Calculated properties

| compound | space group | system | theory | remark | result | measured |
|---|---|---|---|---|---|---|
| Mg3ZnSe4 | P4/mmm | - | PBE+D3 | - | electron effective mass 0.24 electron masses | - |
| Au3CuSi4 | P2/m | - | GGA-PBEsol | - | volume 17 Å³ per atom | - |
| AgCu2Ga | P4/mmm | biaxially strained by +3% in the (001) plane | MACE-MPA-0 (machine-learned potential) | doubtful: it relaxed to a cell whose proportions differ from the given one's by over 8% | volume 15 Å³ per atom | - |
| Ge2HfN4 | R3m | - | PET-OMat-S (machine-learned potential) | - | formation energy -0.4 eV per atom | - |
| CsCl-type AuZn | - | biaxially strained by -3.6% in the (001) plane | r2SCAN meta-GGA | - | calculated band gap 0.0 eV | unstrained AuZn (CsCl type, Pm-3m): band gap = 0 eV (a metal, no gap) |
| zinc-blende InP | F-43m | - | Vashishta (force field) | - | volume 25 Å³ per atom | volume = 25.03 Å³/atom (diffraction) |
| PbSeSnTe | Cm | - | GGA-PBE | - | mean distance from the Pb site to its 3 nearest neighbours 3.115 Å | - |
| hcp Y | - | - | r2SCAN meta-GGA | - | volume 34 Å³ per atom | volume = 33.79 Å³/atom (diffraction) |
| Mo2S3Se | - | sheet, strained -0.8% along both in-plane axes | GFN1-xTB (tight binding) | - | energy relative to the unstrained cell 1.323 meV/atom; mean in-plane stress, positive in tension -0.858 N/m | - |
| CrOPdSe | Pm | - | r2SCAN meta-GGA | - | magnetic moment 0.0 μB per atom | - |
| MgSe2Zn | P-4m2 | - | r2SCAN meta-GGA | - | calculated band gap 2.5 eV | - |
| HfO8TiZr2 | P-4m2 | - | GGA-PBEsol | - | electron effective mass 1.24 electron masses | - |
| Lu4O3P2 | P-6m2 | - | GGA-PBEsol | - | volume 16 Å³ per atom | - |
| SrFe2O3 | Cmmm | - | GGA-PBEsol | - | formation energy -1.6 eV per atom | - |
| Ni4O12Ti3Tl | R-3 | - | r2SCAN meta-GGA | - | magnetic moment 0.3 μB per atom | - |
| CdF2 | P42/mnm | - | DFT-LDA | doubtful: it includes the strain energy of another functional's geometry | formation energy -2.3 eV per atom | CdF2 (C1 (fluorite), Fm-3m): formation enthalpy = -700.4 kJ/mol (298.15 K) |
| GeSc2Te4 | R3m | - | DFT-LDA | - | density of states within about 0.2 eV of the Fermi level 0.229 states/eV per atom | - |
| As2Ga2Mg | R-3m | - | WC | - | lowest optical phonon at the zone centre (negative if imaginary) 70.80 cm⁻¹ | - |
| BiMnO3 | R3c | - | rev-vdW-DF2 | doubtful | density of states within about 0.2 eV of the Fermi level 0.141 states/eV per atom | - |
| ZnTa2O6 | P42/mnm | -2.4% uniaxial strain along [110] | PBE0@PBE | - | calculated band gap 5.3 eV | unstrained ZnTa2O6 (Pbcn): band gap = 4.36 eV |
| AsIn2Sb | P3m1 | - | GGA-PBEsol | - | volume 31 Å³ per atom | - |
| calcite-type CCdO3 | - | biaxially strained by +4.5% in the (0001) plane | GGA-PBEsol | - | strain normal to the (0001) plane -6.477 % | - |
| ReW | Cmmm | biaxially strained by +1% in the (100) plane | r2SCAN meta-GGA | without LO-TO splitting | highest zone-center phonon 189 cm⁻¹ | - |
| Ge2PbSn | P-4m2 | - | rSCAN | - | calculated band gap 0.0 eV | - |